DFT results

HISS gives ordered Cd0.25Zn0.75Se0.75Te0.25 (space group R3m) a bulk modulus B of 60 GPa.
DFT-PBEsol gives Co4 Hf1 Nb1 Si4 (space group Cmmm) a bulk modulus B of 214 GPa.
PET-OMAD-S (machine-learned potential) predicts that gallium tantalate (space group Cmmm) has a bulk modulus B of 198 GPa.
MACE-MPA-0 (machine-learned potential) gives C1 Mo1 N1 Zr2 (space group C2) a bulk modulus B of 206 GPa.
PET-MAD-S 1.6 (machine-learned potential) predicts that Ge2 S2 Te1 (space group Cc) has a bulk modulus B of 9 GPa.
DFT-PBEsol gives Al1 Ge1 Te2 (space group R-3m) a bulk modulus B of 59 GPa.
DFT-PBEsol gives GePtO4 (space group P2/m) a bulk modulus B of 229 GPa.
DFT (LDA) predicts that Ba1 Mg3 O4 (space group Pm-3m) has a bulk modulus B of 120 GPa.
DFT-PBEsol predicts that pyrite-type germanium dioxide has a bulk modulus B of 257 GPa. Measurements on GeO2 (amorphous) find a bulk modulus of 23.9 GPa.
PET-OMat-S (machine-learned potential) gives Ta2Nb2Co4Si3Ge (space group I-42m) a bulk modulus B of 197 GPa.
DFT-PBEsol gives TiGaAs (space group P4/nmm) a bulk modulus B of 114 GPa.
DFT-PBEsol gives Ba1 Mo1 O6 Sr1 Zn1 (space group F-43m) a bulk modulus B of 146 GPa.
PET-OMat-S (machine-learned potential) gives TaMoCoPt (space group Pmmm) a bulk modulus B of 232 GPa.
PET-MAD-S 1.6 (machine-learned potential) gives Ba2Zn2SiAl (space group P-6m2) a bulk modulus B of 38 GPa.
PET-OMAD-S (machine-learned potential) gives Cu1 La1 Mg1 P2 (space group P3m1) a bulk modulus B of 77 GPa.
PET-OMAD-S (machine-learned potential) predicts that gallium oxide (space group R-3) has a bulk modulus B of 170 GPa. Experimentally, Ga2O3 (β, C2/m) has a bulk modulus of 185 GPa (298 K, Voigt average of measured single-crystal stiffnesses).
DFT-PBEsol predicts that Ag1 Mo1 Ni2 (space group I4/mmm) has a bulk modulus B of 221 GPa.
DFT-PBEsol gives YSc3As3S (space group Amm2) a bulk modulus B of 93 GPa.
DFT-r2SCAN predicts that Al2 As6 Ga1 In3 (space group Pmm2) has a bulk modulus B of 66 GPa.
optB88-vdW predicts that Hf1 Ni3 (space group Pm-3m) has a bulk modulus B of 183 GPa.
DFT-PBEsol predicts that Ba3 Cd2 Mg3 Pd3 Zn1 (space group Cm) has a bulk modulus B of 38 GPa.
MACE-MPA-0 (machine-learned potential) gives Pt1 Ti1 Zn1 (space group P-3m1) a bulk modulus B of 166 GPa.
DFT-PBEsol gives 2H-CuGaO2 (space group P63/mmc) a bulk modulus B of 168 GPa. When CuGaO2 (delafossite, R-3m) is measured, the bulk modulus is 202 GPa (powder).
PET-OMat-S (machine-learned potential) predicts that LaCd2SnGe (space group I4mm) has a bulk modulus B of 57 GPa.